Computed values

Crystal	Space group	Case	Theory	Remark	Result	experiment
rutile SnO2	P42/mnm	(001) plane strained biaxially by +2.25%, remaining dimensions unchanged	DFT-LDA	-	electron band mass 0.16 m0	unstrained SnO2 (P42/mnm): electron mass = 0.3 m_e (density-of-states)
CsNaS	P4/nmm	at 0.5 GPa	HSE06@PBE	-	calculated lowest direct band-gap energy E_dir 3.842 eV	-
CaPbTe2	P4/mmm	-	DFT (PBE)	-	V/N 34.2 A^3/atom	-
rock-salt SrSe	-	-	DFT (PBEsol)	-	V/N 29.9 A^3/atom	volume = 30.23 Å³/atom (diffraction)
rutile-type RhO2	-	-	r2SCAN meta-GGA	-	ρ_0λ along c 12.21 10⁻¹⁶ Ω m²	-
SrCuP	P63/mmc	in the unit cell of CaCuP	DFT (PBE)	doubtful	DOS near E_F (about ±0.2 eV) 0.057 states/eV per atom	-
TiNbN2	P-6m2	-	r2SCAN meta-GGA	-	directionally averaged resistivity–mean free path product 12.80 10⁻¹⁶ Ω m²; ρλ figure of merit for basal-plane transport 10.38 10⁻¹⁶ Ω m²; ρ_0λ along c 24.08 10⁻¹⁶ Ω m²; ν_VRH 0.247; longitudinal wave velocity of the polycrystalline aggregate 8.919 km/s; transverse elastic wave velocity in the polycrystal 5.169 km/s	-
cristobalite-type BPO4	-	(001) in-plane biaxial strain of +0.5%	optB86b-vdW	doubtful	hole effective mass m_h* harmonically averaged over directions 3.671 m0	-
NiAgAl	I4mm	-	DFT (PBEsol)	-	crystallographic density D_x 7.902 g/cm³; mean nearest-neighbour distance 2.505 Å; cell length a 2.967 Å; unit cell dimension c 9.237 Å; average nearest-neighbor distance at the 14-coordinate Ag site 2.813 Å	-
ZrSiTe	P4/nmm	-	PET-OMAD-S (machine-learned potential)	-	V/N 20.9 A^3/atom	volume = 21.66 Å³/atom (295 K, diffraction)
Ag3Cu3Sn2	P-6m2	-	r2SCAN meta-GGA	without LO-TO splitting	highest optical phonon frequency at Γ 186 cm-1	-
Lu	P63/mmc	-	DFT (PBEsol)	-	DOS near E_F (about ±0.2 eV) 1.644 states/eV per atom; mean magnitude of the group velocity on the Fermi surface 3.031 10⁵ m/s; arithmetic mean of the Voigt and Reuss shear moduli 35.40 GPa; polycrystalline Young's modulus (Hill) 86.02 GPa; c11 99.35 GPa; c12 30.09 GPa	shear modulus = 27.2 GPa (single crystal, Hill average of measured single-crystal constants), Young's modulus = 68.6 GPa, C11 = 86.23 GPa (hcp, single crystal, 300 K), C12 = 32 GPa (single crystal, ultrasonic)